Computed values

formula	space group	system	functional	result	observed
Y<sub>3</sub>ScIn<sub>4</sub>	Im-3m, cubic	on the lattice of Y3ScAl4	r²SCAN	average nearest-neighbor distance 3.074 angstrom; average In-site bond length (8 nearest neighbors) 3.074 angstrom	-
Ti<sub>4</sub>Cu<sub>3</sub>	I4/mmm, tetragonal	on the lattice of Ti4Ag3	r²SCAN	calculated band gap 0.00 eV	-
W2TiSe6	P-6m2	on the lattice of W2TiS6	r²SCAN+rVV10	average nearest-neighbor distance 2.499 angstrom; average Se-site bond length (3 nearest neighbors) 2.499 angstrom	-
Sc<sub>5</sub>BiSe<sub>4</sub>	Immm, orthorhombic	-0.5% biaxial strain in the (001) plane	GGA-PBEsol	average volume per atom 20.8 Å³ per atom	-
Au<sub>6</sub>In	R-3, rhombohedral	at 5 GPa	GGA-PBEsol	average volume per atom 17.3 Å³ per atom	-
VPtGa	Cmcm	-3% uniaxial strain along [010]	HSE	average volume per atom 14.8 Å³ per atom	-
Ag<sub>3</sub>ClI<sub>2</sub>	Imm2, orthorhombic	-	r²SCAN	average volume per atom 32.3 Å³ per atom	-
TiWN	P4/nmm, tetragonal	-	HSE03	calculated band gap 0.00 eV	-
WCuAl	Imma, orthorhombic	-	GGA-PBEsol	bulk elastic modulus 218 GPa	-
W3Ge	Pm-3n	-	N12	mean density of states in a window of roughly ±0.2 eV centred on E<sub>F</sub> 0.475 states/eV per atom; Hill shear modulus 144.4 GPa; modulus of elasticity (Hill average) 370.3 GPa; C11 508.8 GPa; C12 171.6 GPa; C44 130.1 GPa	-
potassium cyanide	Cc, monoclinic	at 2 GPa	LDA	average volume per atom 18.5 Å³ per atom	-
GaAlBSb<sub>3</sub>	Cm, monoclinic	P1 order with 57% unlike pairs	HSE	calculated band gap 0.79 eV	-
InAl6P6Sb	R3m	-	PET-OMAD-S (machine-learned potential)	C44 31.41 GPa; Voigt-Reuss-Hill Poisson ratio ν<sub>VRH</sub> 0.296; empirically estimated Vickers hardness 5.286 GPa; longitudinal wave speed c<sub>L</sub> in a polycrystal 6.217 km/s; S-wave velocity of the polycrystalline material 3.348 km/s; Debye temperature from elastic wave velocities 396.0 K	-
CuMnO<sub>2</sub>	P-1, triclinic	+2% uniaxial strain along [100]	r²SCAN	directionally averaged hole effective mass (harmonic mean) 2.256 m0; highest spin moment of any atom 3.718 μ_B; strain energy 2.790 meV/atom; uniaxial normal stress (compression negative) 4.168 GPa	unstrained CuMnO2 (triclinic low-temperature crednerite (C-1 setting), P-1): ordered moment 3.03 μB (for Mn, 4 K, neutron powder diffraction)
TiSnS<sub>2</sub>Se<sub>2</sub>	Cm, monoclinic	-2.4% uniaxial strain along [010]	HSE06+D3(BJ)	average volume per atom 21.3 Å³ per atom	-
ZnMnAsO	P4/nmm	spins up-down-up-down	SOGGA	highest spin moment of any atom 3.735 μ_B; energy difference ΔE with respect to the FM-initialised solution -66.03 meV per Mn atom	-